FeCo2Ge (Fm-3m): calculated and measured properties

Net moment: calculated: BEEF-vdW 1.362 μB/atom; MS2 1.473 μB/atom; WC 1.339 μB/atom; LDA 1.248 μB/atom; GGA-PBEsol 1.329 μB/atom | experiment: 1.39 μB (saturation moment per atom, at 4.2 or 5 K); 1.385 μB (saturation moment per atom, full-Heusler); 1.44 μB/atom; 1.43 μB (saturation moment per atom, L2_1)
Lattice constant a: calculated: GGA-PBEsol 5.646 Å | experiment: 5.751 Å (polycrystal, XRD); 5.743 Å (powder X-ray diffraction); 5.738 Å (Heusler)
Formation energy: calculated: LDA -0.128 eV/atom | experiment: -46.39 kJ/mol, or -0.1202 eV/atom (formation enthalpy, powder, 298 K, high-temperature direct synthesis calorimetry); -46 kJ/mol, or -0.12 eV per atom (formation enthalpy, give or take 0.022, at 298 K, by direct synthesis calorimetry)